TaTiS2Se2 (space group C2/m) was studied in PBE+D3(BJ), where its enthalpy of formation equals -1.1 eV/atom.
Within GGA-PBE, GeO2 (space group C2/m) is found to have a cell parameter a of 11.33 Å, a cell length b of 3.738 Å, a unit-cell parameter c of 6.644 Å, a density of 5.124 g cm⁻³, a nearest-neighbor distance averaged over all atoms of 1.818 Å and a lattice parameter β (conventional cell) of 105.5 degrees. Experiment gives GeO2 (phase not stated) a density of 4.228 g/cm³ (298 K).
The (110) surface of Ru2PtCoAl2 (space group P4mm) (8.2 Å film) was studied in GGA-PBE, where its calculated band-gap energy equals 0.0 eV.
Within GGA-PBEsol, ordered CeP₀.₅As₀.₅ (space group R3̄m, #166) is found to have a cell parameter a of 4.092 Å, a unit-cell parameter c of 20.10 Å, a density of 6.600 g cm⁻³, a nearest-neighbor distance averaged over all atoms of 2.880 Å and a min. internuclear distance of 2.864 Å.
Within GGA-PBEsol, the (001) facet of bronze-phase titania (12.5 Å thick) is found to have an ionisation energy of 6.9 eV. Experiment gives TiO2 (P42/mnm) an ionisation energy of 7.57 eV (single crystal, (001) face, UPS work function plus XPS valence-band edge).
The (010) surface of CaZn3O4 (space group Amm2) (11.8 Å film) was studied in GGA-PBEsol, where its ionisation energy equals 5.4 eV.
The (112̄0) facet of Al₃Ir (space group R3̄m, #166) (7.2 Å thick) was studied in r2SCAN meta-GGA, where its E_vac − EF equals 4.3 eV.
Ga_{Si} (site 2 of 4) in ordered Si₁.₅Ge₀.₅C (space group Pmm2, #25) (substituted fraction x = 1/12) was studied in AM05 (remark: doubtful: it includes the strain energy of another functional's geometry), where its substitution energy E_sub equals -0.3 eV.
Within GGA-PBEsol, neutral V_{Sb} in CuAu-ordered GaSb₀.₅As₀.₅ (space group P4̄m2, #115) (supercell of 32 atoms) is found to have an average outward movement of the atoms coordinating the defect site of -0.512 Å and a displacement d_max of the most displaced host atom of 0.704 Å.
Within GGA-PBEsol, the (112̄0) facet of GaInNAs (space group P3m1, #156) (5.6 Å thick) is found to have an ionisation energy of 5.1 eV.
The (010) facet of MgCaF₄ (space group Cmmm, #65) (7.1 Å thick) was studied in GGA-PBEsol, where its E_vac − E_CBM equals 2.6 eV.
Within RPBE, a (001)-oriented film of GaAu (approximately 13 Å thick) is found to have an E_vac − EF of 4.0 eV.
A neutral P vacancy in cristobalite-type BPO4 (space group I-4) (30-atom cell) was studied in r2SCAN meta-GGA (remark: doubtful: the result may have an error that comes from the set-up or the analysis), where its average outward movement of the atoms coordinating the defect site equals -0.233 Å.
MoW₂NbS₈ (space group P3m1, #156) was studied in rev-vdW-DF2, where its near-Fermi-level density of states (DOS, window half-width ≈ 0.4 eV) equals 0.205 states/eV per atom.
CuCdMg₂Ca₂S₆ (space group P31m, #157) was studied in GGA-PBE, where its density equals 3.115 g cm⁻³, its nearest-neighbor distance averaged over all atoms equals 2.483 Å, its cell parameter a equals 6.506 Å, its unit-cell parameter c equals 7.228 Å, its average distance d_avg from Cu to the 3 nearest atoms equals 2.248 Å and its average distance d_avg from Cd to the 3 nearest atoms equals 2.479 Å.
Within PET-OMat-S (machine-learned potential), a neutral B interstitial in NiTi (space group P21/m) (under -1.5% of biaxial strain in the (010) plane, 24-atom cell, Ti-rich) is found to have a ΔEf of -0.1 eV.
The (110) facet of CsCl-type GaIr (4.3 Å thick) was studied in r2SCAN meta-GGA, where its E_vac − EF equals 5.0 eV.
A neutral O vacancy (site 4 of 6) in HfZr3O8 (space group Pmm2) (24-atom cell, from the pure elements) was studied in revPBE (remark: doubtful: it includes the strain energy of another functional's geometry), where its ΔEf equals 5.5 eV.
Within GGA-PBE, the (010) facet of FeB-type lanthanum monosilicide (10.0 Å thick) is found to have an E_vac − EF of 3.0 eV.
TiNbCaSrO₆ (space group Pmmm, #47) was studied in GGA-PBE, where its near-Fermi-level density of states (DOS, window half-width ≈ 0.4 eV) equals 0.212 states/eV per atom.
Within GGA-PBEsol, neutral V_{Al} (site 2 of 2) in ordered Al₀.₅Ga₀.₅N (space group P3m1, #156) (supercell of 32 atoms) (remark: doubtful: the moment doesn't fit the electron count, so bands are partly filled on this k-mesh) is found to have a calculated widest DOS gap near the Fermi level EF of 1.516 eV and a calculated gap between the highest occupied and lowest unoccupied levels of 0.000 eV.
Within HSE06@PBE, a sheet of InGaSSe (remark: doubtful) is found to have an ionisation energy of 6.7 eV.
Within revPBE, the (010) facet of MnP-type palladium monosilicide (6.9 Å thick) is found to have an E_vac − EF of 4.5 eV.
The (112̄0) facet of GaIn₄As₄Sb (space group R3m, #160) (6.5 Å thick) was studied in GGA-PBE, where its E_vac − E_CBM equals 4.5 eV.